DFT results

We ran r²SCAN+rVV10 on trigonal Ge3SiH4 (P3m1) and found that its modulus of elasticity in shear is 20 GPa and its Young's modulus (Y) is 46 GPa.
When monoclinic CrTaO4 (P2/m) is calculated with r²SCAN+U, the bulk modulus K is 151 GPa. When CrTaO4 (alloy, P42/mnm) is measured, the bulk modulus is 181 GPa.
When tetragonal Na2BaO (P4/nmm) is calculated with phonons alone in r²SCAN, at 300 K, the electron MFP at 300 K from r²SCAN is 27.3 nm.
When rhombohedral MgBe4Te4S (R3m) is calculated with r²SCAN+rVV10, the calculated direct gap Eg^dir is 3.07 eV.
When rhombohedral MnW6O12 (R-3) is calculated with r²SCANh, the magnetic moment per atom is 0.00 μB/atom.
When tetragonal ZnGeSe3 (I-42d) is calculated with r²SCAN+rVV10, the bulk modulus K is 44 GPa.
We ran r2SCAN on tetragonal Mn5SiB2 (I4/mcm) and found that its modulus of elasticity in shear is 135 GPa and its Young's modulus (Y) is 318 GPa.
We ran ensemble Monte Carlo (on r²SCAN's valleys corrected by HSE06) on rhombohedral Ca2MgTe3 (R-3m) and found that its μe along the field (Monte Carlo) is 120 cm²/Vs, its electron ⟨E⟩ at 100 kV/cm is 0.174 eV, its mean electron velocity over the first 50 nm of travel (E = 100 kV/cm) is 0.96 10⁷ cm/s and its v_drift (electrons, F = 100 kV/cm) is 1.02 10⁷ cm/s.